DFT results

AgSeVO₅ (Pbcm, orthorhombic), (100) plane strained biaxially by -0.75%
functional: MACE-MPA-0 (machine-learned potential)
cell volume per atom: 14.4 A^3/atom

delta-AuSn (P63/mmc), +2% uniaxial strain along [1-100]
functional: DFT (PBE)
cell volume per atom: 23.9 A^3/atom
expt.: unstrained AuSn (P63/mmc): volume 22.35 Å³/atom (diffraction)

titanium monosilicide (Cmmm, orthorhombic), (001) plane strained biaxially by -3%
functional: optB88-vdW
cell volume per atom: 14.2 A^3/atom

Cr₂OSI₂ (Pmm2, orthorhombic), pressurized to 1 GPa
functional: rev-vdW-DF2
cell volume per atom: 22.2 A^3/atom